[r2SCAN] B3Cd4O10Yb [Cm, no. 8]: volume = 12 Å³/atom [experimental value: volume = 11.80 Å³/atom (293 K, diffraction)]
[r2SCAN] Ag4In3Sn2 [C2/m, no. 12]: shear modulus = 11.5 GPa, Young's modulus = 32.4 GPa, Poisson ratio = 0.41, density = 8.09 g/cm³, hydrostatic bulk modulus = 56.5 GPa, universal anisotropy index = 1.2
[HSE06] MnNa2Se6Zr2 [C2/m, no. 12]: calculated band gap = 1.6 eV
[r2SCAN] Mg2Ni3Si [R-3m, no. 166]: bulk modulus = 140 GPa
[r2SCAN] Ba3Cu2Zn2P4 [P-3m1]: volume = 23 Å³/atom
[HSE06] CeCl7Tl3 [Cm, no. 8]: calculated band gap = 1.9 eV
[HSE06] GaS8W4 [F-43m, no. 216]: calculated least direct gap = 0.67 eV
[r2SCAN] As2BaO8Zr [C2/m, no. 12]: distance to the next valence band = 0.06 eV
[r2SCAN] BaNb2O11P2 [R-3c, no. 167]: field gradient Vzz (Ba) = 3.04 ×10²¹ V/m², field gradient's asymmetry (Ba) = 0.00, quadrupole coupling size (Ba) = 17.4 MHz, highest NQR line (Ba) = 8.68 MHz, field gradient Vzz (Nb) = -2.21 ×10²¹ V/m², field gradient's asymmetry (Nb) = 0.00
[r2SCAN] Ba4BiGe [C2/c, no. 15]: mean Bader charge (Ba) = 0.98 e, mean Bader charge (Ge) = -1.95 e, mean Bader charge (Bi) = -1.96 e
[r2SCAN+rVV10] Cl6NpSnTl [P-31c, no. 163]: volume = 33 Å³/atom
[r2SCAN] sillenite Bi12GeO20: mean Bader charge (Bi) = 1.89 e, mean Bader charge (Ge) = 2.38 e, mean Bader charge (O) = -1.25 e
[r2SCAN+rVV10] La2Ni2Te [P-6m2, no. 187]: permittivity at 633 nm (ε1) = 6.1, permittivity at 633 nm (ε2) = 13
[HSE06] double perovskite Ba2MnO6W [Fm-3m, no. 225]: calculated band gap = 3.3 eV
[r2SCAN] AsFeNi [P4/nmm, no. 129]: formation energy = -0.1 eV/atom
[r2SCAN+U] Cr2O8TaZr [Cmmm, no. 65]: plasma frequency = 1.60 eV, rms Fermi velocity = 2.05 ×10⁵ m/s, resistivity times mean free path = 41.2 ×10⁻¹⁶ Ω m², lowest plasma frequency = 1.47 eV, highest plasma frequency = 1.75 eV, resistivity times mean free path along best axis = 34.0 ×10⁻¹⁶ Ω m²
[r2SCAN + spin-orbit coupling] VFe4Ga [C2/m]: magnetic anisotropy constant = 0.63 MJ/m³, magnetic anisotropy energy = 0.058 meV per magnetic atom, magnetic anisotropy field = 1.2 T, magnetic hardness parameter = 0.70, bound on the energy product = 322 kJ/m³, spin magnetisation = 1.27 T
[r2SCAN+rVV10] BrCu2Te [P4mm, no. 99]: unscreened plasma energy of free electrons = 3.65 eV, least unscreened plasma energy over polarisations = 0.45 eV, lowest plasmon = 16.48 eV, sunlight absorbed by an opaque piece = 62 %, daylight through a 10 nm film = 80 %, width of hyperbolic range = 1.12 eV
[r2SCAN] La2Au4Ga3Sb [P-4m2]: electrons per atom (filled shells, La 5d) = 2.1, band centre from the Fermi level (filled shells, La 5d) = -2.51 eV, electrons per atom (filled shells, La 4f) = 0.2, band centre from the Fermi level (filled shells, La 4f) = -1.88 eV, electrons per atom (filled shells, Au 5d) = 9.5, band centre from the Fermi level (filled shells, Au 5d) = -5.13 eV
[r2SCAN] Ca3In3Pd2 [P-62m, no. 189]: reflectance (450 nm) = 59 %, reflectance (550 nm) = 59 %, reflectance (633 nm) = 61 %, reflectance (650 nm) = 62 %
[r2SCAN] Ti3Zn5 [I4/mmm, no. 139]: absorption of a small sphere in water (400 to 700 nm) = 16 μm²/μm³, absorption of a small sphere in water (700 to 1350 nm) = 5.0 μm²/μm³
[r2SCAN+U] CoMgO5P [P-1, no. 2]: electron mass (along c) = 2.3 m_e
[r2SCAN] CrGe2Ni9 [P4/mmm, no. 123]: unscreened plasma energy of free electrons = 2.27 eV, least unscreened plasma energy over polarisations = 1.97 eV, lowest plasmon = 17.45 eV, plasmonic quality −ε1/ε2 at 633 nm = 0.47, sunlight absorbed by an opaque piece = 34 %, daylight through a 10 nm film = 18 %
[r2SCAN] C2Hf3In MAX phase: band centre from the Fermi level (filled shells, C 2p) = -3.43 eV
[r2SCAN+rVV10 shifted to the HSE06 gap] Li2Ba2CeSe5 [C2/m]: refractive index at 589 nm (at 12° from a) = 2.59, refractive index at 589 nm (along b) = 2.88, refractive index at 589 nm (at 41° from c) = 2.94
[HSE06] BeCdSe2 [Pmn21, no. 31]: calculated band gap = 2.4 eV
[r2SCAN+rVV10] As2PtS6Tl2 [P-3, no. 147]: hole mass (in the ab plane) = 1.4 m_e, hole mass (along c) = 2.6 m_e
[r2SCAN] CMgSc2Ti [P4/mmm, no. 123]: mean Bader basin volume (Sc) = 13.5 Å³, mean Bader basin volume (Mg) = 19.8 Å³, mean Bader basin volume (Ti) = 25.1 Å³, mean Bader basin volume (C) = 18.6 Å³
[r2SCAN] AgCuF6 [R-3, no. 148]: bulk over shear modulus = 1.08, longitudinal sound speed = 3.88 km/s, transverse sound speed = 2.49 km/s, mean sound speed = 2.74 km/s, Debye temperature = 351 K, minimum lattice thermal conductivity = 0.92 W/(m K)
[r2SCAN+U] KLiO3Pu [P21/m, no. 11]: quadrupole coupling size (Li) = 0.104 MHz, highest NQR line (Li) = 0.055 MHz
[r2SCAN] Pd3Zn3Si [R-3m]: elastic constant (C11) = 233 GPa, elastic constant (C12) = 122 GPa, elastic constant (C13) = 88.2 GPa, elastic constant (C33) = 220 GPa, elastic constant (C44) = 34.6 GPa, elastic constant (C14) = 32.7 GPa
[r2SCAN] AgCrO6Pu [P-31c, no. 163]: magnetisation = 0.31 T, spin polarisation at Fermi level = 100 %